Q: What does r2SCAN meta-GGA give for La2Al3I12Br3 (space group R3)?
A: The formation energy is -1.27 eV per atom.

Task: estimate the r2SCAN meta-GGA result for MgGeTeO6 (space group P312).
Answer: volume 10.8 Å³ per atom

Q: What does HSE06 hybrid DFT give for cesium tetrabromopalladate(II) (Cs2PdBr4) (space group P42/mnm)?
A: The theoretical least direct gap is 2.68 eV.

Task: estimate the r2SCAN+U fit to orders, mean field result for Li2CrCl2F2 (space group Fdd2) (transition: Néel).
Answer: mean-field Néel temperature by the fit to orders 39 K

Q: What does HSE06 hybrid DFT give for barium calcium carbonate (BaCa(CO3)2) (space group R32)?
A: The volume is 14.4 Å³ per atom.
Experiment gives BaCa(CO3)2 (P21) a volume of 13.45 Å³/atom (diffraction).

Task: estimate the DFT (PBE) result for Mg(NO3)2 (space group I-42d).
Answer: theoretical band gap 3.78 eV

Task: estimate the r2SCAN meta-GGA result for BaMnO2 (space group I-42d).
Answer: magnetic moment 0.00 μB per atom

Q: What does DFT (PBE) give for La2MnFeO6 (space group R-3)?
A: The volume is 11.9 Å³ per atom.

Q: What does r2SCAN+rVV10 give for TlBiSe2 (space group R-3m)?
A: The density is 8.05 g/cm³, the energy above competing phases is -61 meV/atom and the cohesive energy is 3.08 eV/atom.

Q: What does PBEsol+DMFT at 600 K give for iron(II,III) oxide (Fe3O4) (space group Imma) (double counting: following, kelvin: 600)?
A: The magnetic ions' share of the states at the poorer edge of that gap is 31 %.

Task: estimate the r2SCAN meta-GGA result for CuCoMnO4 (space group Imma).
Answer: formation energy -1.49 eV per atom

Task: estimate the DD-r2SCANH result for aluminum oxychloride (AlOCl) (space group P42/nmc).
Answer: theoretical band gap 8.53 eV

Task: estimate the r2SCAN meta-GGA result for orthorhombic potassium thioantimonate.
Answer: formation energy -1.07 eV per atom

Q: What does r2SCAN+rVV10 give for Sc2Se3 (space group Fddd)?
A: The density is 4.55 g/cm³ and the cohesive energy is 5.28 eV/atom.
As measured, Sc2Se3 (Fddd) has a density of 4.55 g/cm³ (Sc2S3 type, orthorhombic, 298 K) and a cohesive energy of 4.91 eV per atom (heats of formation).

Task: estimate the r2SCAN meta-GGA result for AgAuF4 (space group P4/mbm).
Answer: volume 14.8 Å³ per atom
Measurements on AgAuF4 (I4/mcm) find a volume of 15.12 Å³/atom (diffraction).

Task: estimate the r2SCAN meta-GGA result for sodium bromate (NaBrO3) (space group P213).
Answer: magnetic moment 0.00 μB per atom

Task: estimate the r2SCAN+U result for Sc3V2F15 (space group Amm2).
Answer: density 2.74 g/cm³ and energy above competing phases 19 meV/atom

Q: What does r2SCAN meta-GGA give for CsCdTl3 (space group P4/mmm)?
A: The volume is 35.6 Å³ per atom.

Q: What does DFT (PBE) give for La2Ce5O10Te2 (space group I4/mmm)?
A: The magnetic moment is 0.11 μB per atom.

Task: estimate the r2SCAN+U+rVV10 result for Co(OH)3·H2O (space group P21).
Answer: theoretical band gap 3.22 eV

Task: estimate the r2SCAN meta-GGA result for YScB8 (space group P4/mbm).
Answer: volume 9.8 Å³ per atom

Task: estimate the r2SCAN meta-GGA result for W2FeNiB2 (space group Pmn21).
Answer: magnetic moment 0.00 μB per atom

Q: What does DFT (PBEsol) give for LaMn2Ge2 (space group I4/mmm)?
A: The largest atomic moment is 2.00 μB, the magnetisation is 0.00 T, the size of the spin polarisation at Fermi level is 0.0 % and the lead of parallel spins over the best other order is -10 meV per magnetic atom.
Measurements on it find an ordered moment of 3.13 μB (for Mn, roughly, the total of in-plane spiral and ferromagnetic components, at 28 K, by neutron diffraction, on a powder) and a saturation moment per atom of 0.62 μB (single crystal, 0 K, magnetization).

Task: estimate the r2SCAN+U result for FeVF6 (space group P21/c).
Answer: largest atomic moment 4.08 μB, magnetisation 0.00 T and lead of parallel spins over the best other order -58 meV per magnetic atom